Compound, Symmetry, System, Functional, Remark, Result, expt.
GaAlO₃, Cc, -, r²SCAN, -, average volume per atom 13.8 Å^3/atom, -
SnSi₉, Cm, "neutral antisite Sn on the Si sublattice (Sn_Si) (site 9 of 9), periodic cell with 30 atoms", r²SCAN, -, theoretical energy gap between occupied and unoccupied states 0.106 eV, -
(11-20)-oriented SrCaBr₄ surface, R-3m, d_slab = 10.4 Å, GGA-PBE, -, CBM depth below vacuum 2.24 eV, -
manganese monotelluride (MnTe), Cmc2₁, "neutral antisite Mn on the Te sublattice (Mn_Te), in the manganese-rich limit, using a cell of 32 atoms", PET-OMat-S (machine-learned potential), doubtful, formation energy E_f 4.05 eV, -
wurtzite AlP, P63mc, "(10-10) surface, 13.4 Å film", HSE, -, ionisation energy 6.16 eV, -
K2FCl, Pma2, -, GGA-PBEsol, -, conduction-band effective mass 0.52 m₀, -
titanium(IV) oxide (TiO₂), -, "film with its surfaces parallel to the (110) planes, ca. 10 Å thick, outermost oxygen exchanged for sulfur", r²SCAN, -, net magnetization 0.02 μB per atom, -
Ta₂Nb₃N₅, P-6m2, "Mo-for-Ta substitution (Mo_Ta), substitution level 1/8", PET-MAD-S 1.6 (machine-learned potential), -, substitutional energy 1.78 eV, -
Bi₄Sb₄Se₃S₃Te₆, Pm, -, LDA, doubtful: it includes the strain energy of another functional's geometry, Bi₂Sb₂S₃Te₃–Bi₂Sb₂Se₃Te₃ mixing energy (R3m endmembers as reference) 4.399 meV atom⁻¹, -
silicon diphosphide (SiP₂), Pbam, "neutral native Si interstitial (Siᵢ), periodic cell with 48 atoms", PBE+D3(BJ), -, maximum host-atom displacement Δr_max 0.287 Å, -
GaAl₃As₄, P2/m, "Pb-for-Al substitution (Pb_Al) (site 3 of 3), substitution level 1/12", PET-OMat-S (machine-learned potential), -, substitutional energy 1.12 eV, -
Sn₃SSeTe, P3m1, -, r²SCAN, -, ΔEf -0.35 eV per atom, -
Hf₃ZrO₈, Pmm2, "Y-for-Hf substitution (Y_Hf) (site 1 of 2), substitution level 1/6", GGA-PBE, "doubtful: the moment doesn't fit the electron count, so bands are partly filled on this k-mesh", total magnetization of the cell 0.664 μB; max. atomic spin moment ms 0.077 μB, -
HfZrN₂, P-1, "C-for-N substitution (C_N) (next to 4 Hf and 2 Zr), substitution level 1/16", GGA-PBE, -, unit-cell parameter a 3.236 Å; unit-cell edge length b 5.604 Å; unit cell dimension c 5.617 Å; mean distance between the dopant and its 6 nearest neighbours 2.272 Å; ΔV_atom/V_atom 0.472 %, -
cristobalite silicon(IV) oxide, P4₁2₁2, "neutral He interstitial defect (Heᵢ), in the silicon-rich limit, using a cell of 24 atoms", LAK, doubtful: it includes the strain energy of another functional's geometry, formation energy E_f 0.19 eV, -
(010)-oriented Sn₃SiGe₂C₆ surface, Cm, d_slab = 15.3 Å, GGA-PBEsol, -, ionisation energy 5.06 eV, -
(100)-oriented Mn₂FeGe surface, Ama2, d_slab = 8.3 Å, PET-OMat-S (machine-learned potential), -, surface formation energy 1.61 J/m², -
Mg2MnB6, C2/m, -, SevenNet-0 (machine-learned potential), -, average volume per atom 8.4 Å^3/atom, -
MgMn₃F₈, Immm, -, LDA, -, theoretical largest gap near EF 1.844 eV; theoretical energy gap between occupied and unoccupied states 1.844 eV, -
La2O2Se, P-3m1, "neutral O vacancy, 30-atom cell", r²SCAN, -, theoretical largest gap near EF 2.171 eV; theoretical energy gap between occupied and unoccupied states 0.462 eV, -
Nb₅VN₃, Cm, -, PET-OMat-S (machine-learned potential), -, GH 100.5 GPa; VRH Young's modulus 264.1 GPa, -
beta-trisilicon tetranitride, P6₃/m, "C-for-N substitution (C_N) (site 2 of 2), substitution level 1/16", GGA-PBEsol, -, unit-cell parameter a 7.690 Å; unit cell dimension c 2.906 Å; mean distance between the dopant and its 3 nearest neighbours 1.815 Å; ΔV_atom/V_atom 1.433 %, -
Al₆AsP₂Sb₃, Cm, -, PET-OMat-S (machine-learned potential), -, aggregate compressional wave velocity VP 5.322 km/s; polycrystalline transverse sound velocity 2.992 km/s; θD from the mean sound velocity 335.6 K, -
beta-Ga2O3, C2/m, "(100) surface, 17.7 Å film", HSE06@PBE, -, CBM depth below vacuum 4.11 eV, "electron affinity 4 eV (single crystal, (100) face, photoemission spectroscopy)"